First-principles data

cobalt blue (Al₂CoO₄), at the lattice parameters of CoNi₂O₄; r2SCAN meta-GGA; max. atomic spin moment m_s: 2.456 μB; vs observed: unstrained Al2CoO4 (spinel, Fd-3m): ordered moment = 1.9 μB (for Co, collinear, along [001])
PbZrO3 (space group Amm2), -0.8% biaxial strain in the (010) plane; r2SCAN meta-GGA; a: 4.104 Å; lattice constant b: 5.932 Å; lattice constant c: 5.974 Å; ρ_calc: 7.910 g/cc; average nearest-neighbor distance ⟨d_NN⟩: 2.098 Å; shortest Zr–neighbor distance in the first coordination shell: 2.020 Å; vs observed: PbZrO3 (Amm2): a = 4.134, b = 5.89, c = 5.897 Å (diffraction, on the paper's own axes); unstrained PbZrO3 (Pbam): density = 8.3 g/cm³
BiTi₂LaO₆ (space group Cm, monoclinic); WC (remark: doubtful: it includes the strain energy of another functional's geometry); formation enthalpy: -2.70 eV atom⁻¹
AlAuTe₂ (space group R3̄m, rhombohedral); PET-MAD-S 1.6 (machine-learned potential) (remark: without LO-TO splitting); top zone-centre optical mode: 256 cm⁻¹